Within r2SCAN+rVV10, Ba2PdCuSb2 (P-6m2) is found to have a shear modulus of 27.7 GPa, a Young's modulus of 71.1 GPa, a Poisson ratio of 0.28, a density of 6.51 g/cm³, a hydrostatic bulk modulus of 53.4 GPa and a universal anisotropy index of 0.21. InZnZr3 (P2_1/m) was studied in r²SCAN, where its shear modulus equals 31.2 GPa, its Young's modulus equals 85.1 GPa, its Poisson ratio equals 0.36, its density equals 7.19 g/cm³, its hydrostatic bulk modulus equals 105 GPa and its universal anisotropy index equals 3.6. Ru3Ba4O10 (Cmce) was studied in r²SCAN, where its shear modulus equals 48.6 GPa, its Young's modulus equals 127 GPa, its Poisson ratio equals 0.31, its density equals 6.69 g/cm³, its hydrostatic bulk modulus equals 108 GPa and its universal anisotropy index equals 0.05. As measured, it has a bulk modulus of 113.3 GPa (X-ray diffraction to 5.4 GPa). Within r²SCAN, Ga3Ni2La3 (C2/m) is found to have a shear modulus of 28.8 GPa, a Young's modulus of 75.2 GPa, a Poisson ratio of 0.31, a density of 6.92 g/cm³, a hydrostatic bulk modulus of 63.0 GPa and a universal anisotropy index of 1.7. Within r²SCAN, Ni2CuSi4 (R-3m) is found to have a shear modulus of 66.6 GPa, a Young's modulus of 174 GPa, a Poisson ratio of 0.31, a density of 5.28 g/cm³, a hydrostatic bulk modulus of 152 GPa and a universal anisotropy index of 0.54. InMgY3 (Cmcm) was studied in r²SCAN, where its shear modulus equals 30.8 GPa, its Young's modulus equals 76.9 GPa, its Poisson ratio equals 0.25, its density equals 4.77 g/cm³, its hydrostatic bulk modulus equals 51.3 GPa and its universal anisotropy index equals 2.7. Within r²SCAN, SrAg6As2 (P4/mmm) is found to have a shear modulus of 22.9 GPa, a Young's modulus of 62.3 GPa, a Poisson ratio of 0.36, a density of 8.15 g/cm³, a hydrostatic bulk modulus of 72.7 GPa and a universal anisotropy index of 0.35. Within r2SCAN+U, Mn6O5F7 (Amm2) is found to have a shear modulus of 42.1 GPa, a Young's modulus of 114 GPa, a Poisson ratio of 0.35, a density of 4.38 g/cm³, a hydrostatic bulk modulus of 115 GPa and a universal anisotropy index of 5.3. Within r2SCAN+rVV10, paraelectric antimony sulphoiodide (Pnma) is found to have a shear modulus of 12.2 GPa, a Young's modulus of 30.8 GPa, a Poisson ratio of 0.26, a density of 5.17 g/cm³, a hydrostatic bulk modulus of 20.2 GPa and a universal anisotropy index of 1.5. In experiments on it, the density is 5.33 g/cm³ (308 K, X-ray). Within r²SCAN, LaCaSrSbO6 (P-1) is found to have a shear modulus of 58.2 GPa, a Young's modulus of 152 GPa, a Poisson ratio of 0.31, a density of 5.52 g/cm³, a hydrostatic bulk modulus of 131 GPa and a universal anisotropy index of 0.43. Within r²SCAN, GaNi5Y12 (Immm) is found to have a shear modulus of 25.4 GPa, a Young's modulus of 66.5 GPa, a Poisson ratio of 0.31, a density of 5.41 g/cm³, a hydrostatic bulk modulus of 58.6 GPa and a universal anisotropy index of 0.17. Nb2HfN (P4/nmm) was studied in r²SCAN, where its shear modulus equals 61.5 GPa, its Young's modulus equals 168 GPa, its Poisson ratio equals 0.36, its density equals 10.4 g/cm³, its hydrostatic bulk modulus equals 205 GPa and its universal anisotropy index equals 0.31. Within r2SCAN+rVV10, SnBa4Te5 (I4) is found to have a shear modulus of 17.2 GPa, a Young's modulus of 43.7 GPa, a Poisson ratio of 0.27, a density of 5.23 g/cm³, a hydrostatic bulk modulus of 31.6 GPa and a universal anisotropy index of 2.2. Within r²SCAN, Ba5Mg4Ag4 (I4/m) is found to have a shear modulus of 9.6 GPa, a Young's modulus of 25.6 GPa, a Poisson ratio of 0.33, a density of 4.75 g/cm³, a hydrostatic bulk modulus of 25.3 GPa and a universal anisotropy index of 0.21. Y5Pd2Al4 (Pbam) was studied in r²SCAN, where its shear modulus equals 40.6 GPa, its Young's modulus equals 103 GPa, its Poisson ratio equals 0.27, its density equals 5.13 g/cm³, its hydrostatic bulk modulus equals 75.4 GPa and its universal anisotropy index equals 0.39. Within r2SCAN+U, MnSn(BO3)2 (R-3) is found to have a shear modulus of 73.0 GPa, a Young's modulus of 189 GPa, a Poisson ratio of 0.29, a density of 4.77 g/cm³, a hydrostatic bulk modulus of 146 GPa and a universal anisotropy index of 0.84. In the lab, MnSn(BO3)2 (R-3) shows a density of 4.81 g/cm³ (tusionite).